| Compound | Space group | System | expt. | Functional | Result |
|---|---|---|---|---|---|
| yttrium iridium aluminum boride (Y₂Ir₅AlB₂) | P4/mbm, tetragonal | - | - | r²SCAN | mean Bader basin volume (Y) 12.2 Å³; mean Bader basin volume (Ir) 19.7 Å³; mean Bader basin volume (Al) 5.6 Å³; mean Bader basin volume (B) 6.9 Å³ |
| lanthanum germanide (La₃Ge) | Pnma, orthorhombic | - | - | r²SCAN | states at the Fermi level 0.58 per eV per atom |
| LaZrCu₁₀ intermetallic | Pmmm, orthorhombic | - | - | r²SCAN | states at the Fermi level per eV per atom of its element (La 5d) 1.23; states at the Fermi level per eV per atom of its element (La 4f) 0.11; states at the Fermi level per eV per atom of its element (Zr 4d) 2.27; states at the Fermi level per eV per atom of its element (Cu 3d) 0.18 |
| Rh₂MnIn intermetallic | Fm3̄m, cubic | - | - | r²SCAN | bulk modulus 174 GPa |
| Sr2CuGaO3S | P4/nmm | - | - | r²SCAN | mean Bader basin volume (Sr) 16.2 Å³; mean Bader basin volume (Cu) 12.4 Å³; mean Bader basin volume (Ga) 7.8 Å³; mean Bader basin volume (O) 13.8 Å³; mean Bader basin volume (S) 23.1 Å³ |
| cobalt nickel germanide (CoNi₉Ge₂) | P4/mmm, tetragonal | - | - | r²SCAN | width of hyperbolic range 0.00 eV; mean interband ε2 from 800 to 2500 nm 70 |
| orthorhombic FeGaO3 | Pna21 | - | FeGaO3 (rhombohedral, R3c): band gap = 2.26 eV (film, nanostructure, UV-vis absorption) | r2SCAN+U | theoretical least direct gap 2.79 eV |
| Y4Ni2AlGe4 | C2/m | - | - | r²SCAN | electrons per atom (filled shells, Y 4d) 2.2; band centre from the Fermi level (filled shells, Y 4d) -2.47 eV; electrons per atom (filled shells, Ni 3d) 8.9; band centre from the Fermi level (filled shells, Ni 3d) -1.90 eV; electrons per atom (filled shells, Al 3p) 2.1; band centre from the Fermi level (filled shells, Al 3p) -2.84 eV |
| hafnium tin phosphide (Hf₆Sn₂P) | P6̄2m, hexagonal | - | - | r²SCAN | resistivity times mean free path along worst axis 65.3 ×10⁻¹⁶ Ω m² |
| Rb3Pm3PaS8 | R-3m | - | - | r2SCAN+rVV10 | nearest neighbours (Pa–S) 2.75 Å; nearest neighbours (Pm–S) 2.83 Å; nearest neighbours (Rb–S) 3.34 Å |
| ScTa₆Sn₆ intermetallic | P6/mmm, hexagonal | - | - | r²SCAN | plasma frequency 2.32 eV; rms Fermi velocity 5.04 ×10⁵ m/s; resistivity times mean free path 48.7 ×10⁻¹⁶ Ω m²; lowest plasma frequency 2.31 eV; highest plasma frequency 2.33 eV; resistivity times mean free path along best axis 44.7 ×10⁻¹⁶ Ω m² |
| CCl₂N₂SrYb | Cm, monoclinic | - | - | r²SCAN | mean electron mass 0.51 m_e |
| copper tantalum sulfide (CuTa₂S₆) | C2/m, monoclinic | - | - | r2SCAN+rVV10 | electrons per atom (filled shells, Cu 3d) 9.5; band centre from the Fermi level (filled shells, Cu 3d) -3.73 eV; electrons per atom (filled shells, Ta 5d) 3.6; electrons per atom (filled shells, S 3p) 4.5; band centre from the Fermi level (filled shells, S 3p) -3.45 eV |
| potassium thallium lanthanum oxide (K₂TlLaO₄) | P2/m, monoclinic | - | - | r²SCAN | energy above hull 45 meV/atom; cohesive energy 4.36 eV/atom; density 5.88 g/cm³; formation energy with spin-orbit coupling -1.967 eV/atom |
| IrSbSe | P21/c | - | - | r²SCAN | elastic constant (C44) 74.6 GPa; elastic constant (C55) 59.9 GPa; elastic constant (C66) 86.9 GPa; elastic constant (C15) 18.5 GPa; elastic constant (C25) -7.7 GPa; elastic constant (C35) 1.0 GPa |
| Ti2Pt2AlSb | I-42d | - | - | r²SCAN | mean Bader charge (Ti) 1.54 e; mean Bader charge (Pt) -2.49 e; mean Bader charge (Al) 1.85 e; mean Bader charge (Sb) 0.05 e |
| Sr₂Ir₂In₃Sn intermetallic | Cm, monoclinic | - | - | r²SCAN | mean Bader charge (Sr) 1.37 e; mean Bader charge (Ir) -1.54 e; mean Bader charge (In) 0.10 e; mean Bader charge (Sn) 0.05 e |
| delafossite AgInO2 | R-3m | - | - | r²SCAN | field gradient Vzz (Ag) -19.5 ×10²¹ V/m²; field gradient's asymmetry (Ag) 0.00; field gradient Vzz (In) 7.28 ×10²¹ V/m²; field gradient's asymmetry (In) 0.00; quadrupole coupling size (In) 136 MHz; highest NQR line (In) 22.6 MHz |
| yttrium magnesium indium telluride (Y₃MgIn₄Te₈) | R3̄m, rhombohedral | - | - | r2SCAN+rVV10 | energy of formation -1.00 eV/atom |
| copper cobalt tin sulfide (CuCo₃Sn₂S₈) | Imm2, orthorhombic | 119Sn Mössbauer parameters | - | r²SCAN | isomer shift against CaSnO3 or SnO2 (Sn) 1.40 mm/s; quadrupole splitting (Sn) 0.33 mm/s; field gradient Vzz (Sn) -3.86 ×10²¹ V/m²; field gradient's asymmetry (Sn) 0.47 |
| sodium thallium silver selenide (NaTl₂AgSe₂) | Ibam, orthorhombic | - | - | r2SCAN+rVV10 | energy above hull 43 meV/atom; cohesive energy 2.94 eV/atom; density 7.40 g/cm³; formation energy with spin-orbit coupling -0.493 eV/atom |
| scandium neptunium zirconium oxide (ScNpZrO₆) | P4₂nm, tetragonal | - | - | r²SCAN | site moments (Np) 1.83 μB |
| sodium cerium sulfide (NaCe₅S₈) | I4̄, tetragonal | - | - | r²SCAN | nearest neighbours (Ce–S) 2.85 Å; nearest neighbours (Na–S) 2.92 Å |
| calcium iridium boride (CaIrB) | P6̄m2, hexagonal | - | - | r²SCAN | width of hyperbolic range 0.37 eV; mean interband ε2 from 800 to 2500 nm 16 |